Simulation summary

According to the RPA on the volume (on r2SCAN's orbitals), NiTh4N4 (space group No. 139) has a RPA atomic volume of 16.66 Å³/atom.

As measured, ThSi (Pnma) has a volume of 24.08 Å³/atom (diffraction). According to the RPA on the volume (on r2SCAN's orbitals), ThSi (space group No. 63) has a RPA atomic volume of 24.18 Å³/atom.

According to the RPA on the volume (on r2SCAN's orbitals), Al3O4(OH) (space group No. 9) has a RPA atomic volume of 7.93 Å³/atom.

According to the RPA on the volume (on r2SCAN's orbitals), Ir2MnSn (space group No. 139) has a RPA atomic volume of 15.52 Å³/atom.

At the the RPA on the volume (on PBEsol's orbitals) level, Na8Sn4O11 (space group P1) shows a RPA atomic volume of 12.72 Å³/atom.

At the the RPA on the volume (on r2SCAN's orbitals) level, LaTh4N5 (space group No. 87) shows a RPA atomic volume of 17.35 Å³/atom.

At the the RPA on the volume (on r2SCAN's orbitals) level, CuReN2 (space group No. 194) shows a RPA atomic volume of 10.70 Å³/atom.

At the the RPA on the volume (on r2SCAN's orbitals) level, NaFeO3 (space group No. 148) shows a RPA atomic volume of 11.08 Å³/atom.

According to the RPA on the volume (on r2SCAN's orbitals), Y(OH)2Cl (space group No. 11) has a RPA atomic volume of 11.73 Å³/atom.